{"compound": "NbVO₅", "space_group": "Ama2, no. 40", "method": "DFT-r2SCAN", "electron effective mass m* [m0]": 0.82}
{"compound": "BaRa₃F₈", "space_group": "Pm-3m, no. 221", "method": "PET-MAD-S 1.6+D3(BJ) (machine-learned potential)", "Hill shear modulus [GPa]": 22.99, "polycrystalline Young's modulus (Hill) [GPa]": 60.28, "maximum phonon frequency at Γ (simulation cell) [cm^-1]": 270.3, "alloy formation enthalpy from the Fm-3m parent compounds RaF₂ and BaF₂ [meV per atom]": -10.14, "ν_VRH": 0.311, "polycrystalline longitudinal elastic wave velocity vl [km/s]": 3.678}
{"compound": "Y₂Mn₂CoCuGe₄", "space_group": "C222, no. 21", "method": "MVS", "remark": "doubtful", "spin polarisation near the Fermi level [%]": -26.32}
{"compound": "Ga₅N₂As₂Sb", "space_group": "R3m, no. 160", "method": "r2SCAN+D3(BJ)+SOC", "calculated Eg [eV]": 0.00}
{"compound": "KVOBr₃Cl", "space_group": "P1, no. 1", "system": "+0.75% biaxial strain in the (001) plane", "method": "DFT-r2SCAN", "remark": "doubtful", "direction-averaged optical dielectric constant": 3.976, "orientationally averaged refractive index in the long-wavelength limit": 1.994}
{"compound": "Mg₂CoZn₃", "space_group": "R-3m, no. 166", "method": "DFT-r2SCAN", "formation energy from the elements [eV per atom]": -0.11}
{"compound": "Nb₂V₄N₃", "space_group": "C2, no. 5", "method": "DFT-PBEsol", "volume [Å³ per atom]": 11.2}
{"compound": "Hf2MoFe", "space_group": "Fm-3m", "method": "DFT-r2SCAN", "electronic density of states near the Fermi level (within about 0.2 eV) [states/eV per atom]": 1.246}
{"compound": "LaAlF₆", "space_group": "Fm-3m, no. 225", "method": "DFT-r2SCAN", "remark": "doubtful: two programs disagree under PBEsol", "calculated smallest valence-to-conduction band gap at the same k-point [eV]": 7.242}
{"compound": "RuB2", "space_group": "Pmmn", "system": "+1% biaxial strain in the (100) plane", "method": "DFT-PBEsol", "volume [Å³ per atom]": 9.0, "experiment": "unstrained RuB2 (Pmmn): volume 8.97 Å³/atom (diffraction)"}
{"compound": "KCdClBr₂", "space_group": "P2₁/m, no. 11", "method": "r2SCAN+D3(BJ)-ATM", "volume [Å³ per atom]": 30.0}
{"compound": "SnZnSe₂", "space_group": "R3m, no. 160", "system": "at 2 GPa", "method": "HSE06+D3(BJ)", "calculated smallest valence-to-conduction band gap at the same k-point [eV]": 0.850}
{"compound": "TiOsTe", "space_group": "F-43m, no. 216", "system": "on the lattice of TiFeTe", "method": "GLLB-SC", "calculated Eg [eV]": 1.58}
{"compound": "Al₅PAsSb₃", "space_group": "Imm2, no. 44", "system": "at 1 GPa", "method": "DFT-r2SCAN", "lattice parameter along the a axis [Å]": 4.182, "cell length b [Å]": 4.183, "unit-cell edge length c [Å]": 29.42, "volumetric mass density [g/cm³]": 3.911, "mean nearest-neighbor separation [Å]": 2.540, "shortest As–X distance (X in the first shell) [Å]": 2.483}
{"compound": "Ti3Al", "space_group": "Pm-3m", "system": "on the lattice of Ti3In", "method": "DFT-r2SCAN", "mean nearest-neighbor separation [Å]": 2.937, "⟨d⟩ from the Al site to its 12 NNs [Å]": 2.937}
{"compound": "Rh2Ni3", "space_group": "Immm", "system": "-1.5% biaxial strain in the (100) plane", "method": "DFT-HSE06", "electronic density of states near the Fermi level (within about 0.2 eV) [states/eV per atom]": 0.381, "spin polarisation near the Fermi level [%]": -44.49, "highest spin moment of any atom [μB]": 1.119, "energy relative to the unstrained structure [meV per atom]": -8.313, "mean in-plane stress σ∥ (positive = tensile) [GPa]": -5.364}